Computed values

DFT (r2SCAN) run on PtRh₃O₇ (No. 2) finished: volume per atom = 10.7 Å³ per atom
DFT (r2SCAN) run on SnTaS2 (P63/mmc) finished: volume per atom = 21.0 Å³ per atom
DFT (r2SCAN) run on BeB2N2 (R-3m) finished: volume per atom = 7.0 Å³ per atom
DFT (r2SCAN) run on Li₂Ni₆IrH₉ (No. 162) finished: volume per atom = 6.6 Å³ per atom
r2SCAN+rVV10 run on BaIn₂Bi (No. 63) finished: volume per atom = 33.9 Å³ per atom
DFT (r2SCAN) run on beryllium dihydride (No. 136) finished: volume per atom = 5.6 Å³ per atom; vs expt.: BeH2 (Ibam): volume 8.09 Å³/atom (diffraction)
r2SCAN+U run on barium nickel tungstate (No. 225) finished: volume per atom = 13.2 Å³ per atom; vs expt.: volume 13.12 Å³/atom (diffraction)
DFT (r2SCAN) run on RbRh5S8 (C2/m) finished: volume per atom = 18.9 Å³ per atom
DFT (r2SCAN) run on KMgBr3 (R-3) finished: volume per atom = 31.9 Å³ per atom
optB86b-vdW run on Re₂Os (No. 194) finished: volume per atom = 14.5 Å³ per atom
r2SCANh run on ordered Bi₂Zr₀.₇₅Ti₁.₂₅O₇ (No. 1) finished: volume per atom = 13.7 Å³ per atom
DFT (r2SCAN) run on Co₄GeB (No. 62) finished: volume per atom = 10.3 Å³ per atom
r2SCAN+rVV10 run on ordered GeSe₀.₅S₀.₅ (No. 160) finished: volume per atom = 22.6 Å³ per atom
DFT (r2SCAN) run on SrLa₄Ti₄O₁₅ (No. 165) finished: volume per atom = 12.2 Å³ per atom
hybrid DFT (HSE06) run on CuSbTeSe (No. 156) finished: volume per atom = 26.2 Å³ per atom
hybrid DFT (HSE06) run on gallium mononitride (No. 156) finished: volume per atom = 11.6 Å³ per atom; vs expt.: GaN (P63mc): volume 11.52 Å³/atom (diffraction)
HSE06+D3 run on calcium dicarbide (No. 194) finished: volume per atom = 18.7 Å³ per atom; vs expt.: CaC2 (P-1): volume 16.32 Å³/atom (diffraction)
DFT (r2SCAN) run on Sr₅Ru₂O₉ (No. 139) finished: volume per atom = 14.3 Å³ per atom
HSE06+D3 run on TiS2 (P63/mmc) finished: volume per atom = 18.3 Å³ per atom; vs expt.: TiS2 (C2/m): volume 39.12 Å³/atom (diffraction)
r2SCAN+rVV10 run on CaZnBi2 (I4/mmm) finished: volume per atom = 27.1 Å³ per atom
r2SCAN+rVV10 run on ordered In₀.₄Al₀.₆Sb (No. 5) finished: volume per atom = 31.2 Å³ per atom
r2SCAN+U run on ferric antimonate (No. 14) finished: volume per atom = 11.1 Å³ per atom
r2SCAN+rVV10 run on alpha-SnS (Pnma) finished: volume per atom = 24.6 Å³ per atom; vs expt.: volume 24.54 Å³/atom (diffraction)
DFT (r2SCAN) run on Ge18Si5 (I-43m) finished: volume per atom = 24.3 Å³ per atom